{"compound": "Fe3Si4", "space_group": "C2/m, #12", "system": "ferromagnetic configuration", "method": "BEEF-vdW", "calculated VBM–CBM gap [eV]": 0.0}
{"compound": "HgCl2", "space_group": "Pnma", "system": "+4.5% biaxial strain in the (100) plane, other dimensions held", "method": "GW (G0W0@PBE)", "calculated VBM–CBM gap [eV]": 5.5, "measured": "unstrained HgCl2 (Pnma): optical gap = 4.45 eV (300 K, optical absorption edge)"}
{"compound": "PbMgSe2", "space_group": "Pmmn, #59", "method": "HSE06", "calculated VBM–CBM gap [eV]": 1.6}
{"compound": "gallium selenide", "space_group": "Pnnm, #58", "method": "evGW@r2SCAN", "calculated VBM–CBM gap [eV]": 2.0, "measured": "GaSe (hexagonal layered): band gap = 2.03 eV (direct)"}
{"compound": "carbon ditelluride", "space_group": "Cmce, #64", "method": "r2SCAN+rVV10", "calculated VBM–CBM gap [eV]": 0.6}
{"compound": "KLaSn2O6", "space_group": "I-42m, #121", "method": "HSE06@PBE", "calculated VBM–CBM gap [eV]": 3.3}
{"compound": "Fr3Na2AgSbP", "space_group": "R3m, #160", "method": "AK13", "calculated VBM–CBM gap [eV]": 2.5}
{"compound": "BaZnBiSb", "space_group": "I4/mmm", "method": "HSE06", "calculated VBM–CBM gap [eV]": 0.0}
{"compound": "Ba2Bi2O5", "space_group": "P2_1/c, #14", "method": "PBEsol", "calculated VBM–CBM gap [eV]": 1.9}
{"compound": "PbSnS2", "space_group": "Amm2", "method": "r2SCAN+rVV10", "calculated VBM–CBM gap [eV]": 0.7, "measured": "PbSnS2 (Pnma): optical gap = 1.05 eV"}
{"compound": "Ge3SiC2", "space_group": "Imm2", "system": "at 5 GPa", "method": "PBEsol", "calculated VBM–CBM gap [eV]": 0.0}
{"compound": "indium monosulfide", "space_group": "P6_3/mmc, #194", "method": "DSH", "calculated VBM–CBM gap [eV]": 1.9, "measured": "InS (orthorhombic, Pnnm): band gap = 1.9 eV"}